DFT results

compound & symmetry & functional & volume [Å³ per atom] & expt. \\
\hline
trigonal Pd$_3$C$_2$O$_2$ & P$\bar{3}$1m & r2SCAN+rVV10 & 15.3 & - \\
orthorhombic lithium phosphate monobasic & Pna2$_1$ & r2SCAN meta-GGA & 10.2 & volume = 10.29 Å³/atom (diffraction) \\
half-Heusler ZrPtSn & - & r2SCAN+rVV10 & 21.4 & - \\
orthorhombic sulphuryl chloride & Fdd2 & rev-vdW-DF2 & 21.6 & - \\
Na5CaRh2Ge2 & P4mm & r2SCAN meta-GGA & 27.0 & - \\
monoclinic magnesium tungsten oxide & C2/m & r2SCAN meta-GGA & 12.7 & MgWO4 (P2/c): volume = 11.00 Å³/atom (diffraction) \\
beta-vanadium(V) oxide & P2$_1$/m & r2SCAN+rVV10 & 11.0 & V2O5 (Pmmn): volume = 12.80 Å³/atom (292 K, diffraction) \\
tetragonal LuAgTe$_2$ & I4$_1$/amd & r2SCAN+rVV10 & 27.9 & - \\
tetragonal Mn$_2$RhH & I$\bar{4}$m2 & r2SCAN meta-GGA & 11.5 & - \\
PbSnTe2 & R-3m & r2SCAN+rVV10 & 33.0 & - \\
monoclinic LaAlN$_2$ & C2/c & r2SCAN meta-GGA & 15.8 & - \\
monoclinic KB$_2$F$_7$ & C2 & r2SCAN+rVV10 & 15.8 & - \\